Computed values

Crystal & Symmetry & System & measured & Theory & Remark & Result \\
\hline
Co3Pt2 & P-3m1 & -1.5% biaxial strain in the (0001) plane & - & PBEsol & - & strain normal to the (0001) plane 1.079 % \\
Cs2TiF2Br2Cl2 & Fmmm & - & - & HSE06 & - & formation energy -2.37 eV per atom \\
AgZnIn2 & R-3m & -1.2% biaxial strain in the (0001) plane & - & PET-OMAD-S (machine-learned potential) & - & energy relative to the unstrained cell 1.369 meV/atom; mean in-plane stress, positive in tension -0.938 GPa \\
tetragonal CrW2ZrN2 & P4mm & - & - & PBEsol & - & density of states within about 0.2 eV of the Fermi level 0.363 states/eV per atom \\
monoclinic Zn2PbK2S4 & C2/m & - & - & r2SCAN & - & mean electron effective mass 0.51 electron masses \\
rhombohedral SnCoBr6 & R-3 & - & - & PBEsol & - & elastic constant C44 23.30 GPa; largest spin moment on one atom 2.275 μB; Poisson's ratio (Hill average) 0.228; longitudinal speed of sound in a polycrystal 3.107 km/s; transverse speed of sound in a polycrystal 1.844 km/s; elastic Debye temperature 204.2 K \\
orthorhombic YBO2Se & Cmc21 & uniaxial strain ε = -1.2% along [010] & - & HSE06 & - & calculated smallest direct gap 3.883 eV; energy relative to the unstrained cell 0.667 meV/atom; uniaxial stress, positive in tension -0.778 GPa \\
trigonal VHf2S5Te & P3m1 & same cell size and shape as Hf2TaS5Te & - & r2SCAN & - & density of states within about 0.2 eV of the Fermi level 0.319 states/eV per atom; spin polarisation near the Fermi level 77.72 %; largest spin moment on one atom 1.405 μB \\
monoclinic RuCoZr2Si2 & C2/m & - & - & PBEsol & - & lowest optical phonon at the zone centre (negative if imaginary) 152.4 cm⁻¹ \\
hexagonal ScZrC4 & P6/mmm & - & - & PET-OMAD-S (machine-learned potential) & doubtful: it relaxed to a cell whose proportions differ from the given one's by over 8% & elastic constant C11 -518.3 GPa; elastic constant C12 1233 GPa; elastic constant C13 130.8 GPa; elastic constant C33 494.9 GPa; elastic constant C44 155.9 GPa \\
orpiment (diarsenic trisulfide) & - & +1% equibiaxial strain in (010) & unstrained As2S3 (P21/c): volume = 23.14 Å³/atom (diffraction) & rev-vdW-DF2 & - & volume 23.0 Å³ per atom \\
tetragonal HgZnSe2 & P-4m2 & - & - & Stillinger-Weber (force field) & - & volume 25.3 Å³ per atom \\